First-principles data

compound, space group, system, method, remark, result, experiment
SSeW, "P-6m2, #187", "Cl(S), 1 out of 8", PBE+D3(BJ), -, substitution energy 1.68 eV, -
(10-10)-oriented AsGa6P2Sb3 surface, "P31m, #157", 6.2 Å slab, GGA-PBE, -, mean distance to the nearest neighbour 2.454 Å; distance between the film's outermost nuclei 4.937 Å; shortest distance between two atoms 2.336 Å, -
AsGa, "Cmc2_1, #36", "ε_biaxial = +1%, strain plane (10-10)", LDA+SOC, -, calculated gap between filled and empty levels 0.080 eV, -
FeCo3Si4, R3, -, revPBE, doubtful, density of states within about 0.4 eV of the Fermi level 0.542 states/eV per atom; spin polarisation near the Fermi level -27.30 %, -
MnTe2, "Pa-3, #205", -, GGA-PBE, -, volume 24.9 Å³/atom, volume 27.89 Å³/atom (diffraction)
AgBrClCu, "P3m1, #156", -, GGA-PBEsol, -, bulk modulus 43 GPa, -
ordered MnGa0.5Al0.5, "Pmmm, #47", -, GGA-PBE, -, volume 13.3 Å³/atom, -
ordered Sn0.1Si0.4Ge0.5, "Cm, #8", -, GGA-PBEsol, -, lattice constant a 6.928 Å; lattice constant b 20.02 Å; lattice constant c 3.996 Å, -